- Au, (111) film, about 12 Å thick, with Pd for the outermost Au: PBEsol (remark: doubtful) mean distance to the nearest neighbour 2.794 Å, height between the outermost atoms 9.120 Å
- TiSi2O6 (C2, monoclinic), N_{O} (site 3 of 3), 1-in-24 replacement: PBE net spin moment of the cell 1 μB, largest spin moment on one atom 0.504 μB
- LiRuGa2 (Fm-3m, cubic), (110) surface, film thickness 4.3 Å: optB88-vdW (remark: doubtful: it includes the strain energy of another functional's geometry) surface energy 1.00 J/m²
- hexagonal diamond (carbon), As_{C}, 1-in-48 replacement: PBE+D3 calculated widest gap near the Fermi level 2.808 eV, calculated gap between filled and empty levels 0.000 eV; vs observed: undoped C (diamond, Fd-3m): band gap = 5.47 eV
- barite-type barium selenate, (100) surface, film thickness 13.7 Å: vdW-DF2 (remark: doubtful: it includes the strain energy of another functional's geometry) surface energy 0.71 J/m²
- CdHgSeTe (Pmm2, orthorhombic), neutral Te_{Hg}, 32-atom cell, μ_i = μ_i(pure element): SevenNet-l3i5 (machine-learned potential) formation energy 0.92 eV
- HfZrN2 (P4/mmm, tetragonal): PBEsol bulk modulus 281 GPa
- MgZnO2 (P3m1, trigonal), (11-20) surface, film thickness 8.2 Å: PBEsol electron affinity 3.65 eV
- Mg3ZnO4 (Pm-3m), neutral Mg vacancy, 32-atom cell: LDA (remark: doubtful: the moment doesn't fit the electron count, so bands are partly filled on this k-mesh) net spin moment of the cell 1.012 μB, largest spin moment on one atom 0.077 μB
- SnSi2Ge3 (P3m1, trigonal): LDA (remark: doubtful: it includes the strain energy of another functional's geometry) formation energy 0.08 eV per atom
- tungstic oxide (P-421m, tetragonal), F_{O} (next to 1 W), doped with 4.17% fluorine: PBEsol lattice constant a 7.531 Å, lattice constant c 3.916 Å, mean distance from the doped site to its nearest neighbour 1.991 Å, change in volume per atom -0.101 %
- beta-ZnP2 (P21/c): HSE06@PBE calculated band gap 1.46 eV; vs observed: band gap = 1.6 eV (beta, monoclinic, exciton optical spectroscopy)
- WMoS3Se (P3m1, trigonal): LAK calculated widest gap near the Fermi level 0.786 eV, calculated gap between filled and empty levels 0.786 eV
- NaAlSi (P4/nmm), Mg substituting for Na, 12.5% Mg: r2SCAN lattice constant a 4.104 Å, lattice constant c 7.188 Å, mean distance from the doped site to its 13 nearest neighbours 3.258 Å, change in volume per atom -1.839 %
- BiSbTe3 (P2/m), sheet, 3 layers: PBE+D3(BJ) mean distance to the nearest neighbour 3.046 Å, height between the outermost atoms 27.68 Å, mean spacing of the layers 10.09 Å
- orthorhombic strontium zirconium oxide (Pnma, orthorhombic), (100) surface, film thickness 11.6 Å: PET-MAD-S 1.6 (machine-learned potential) surface energy 1.37 J/m²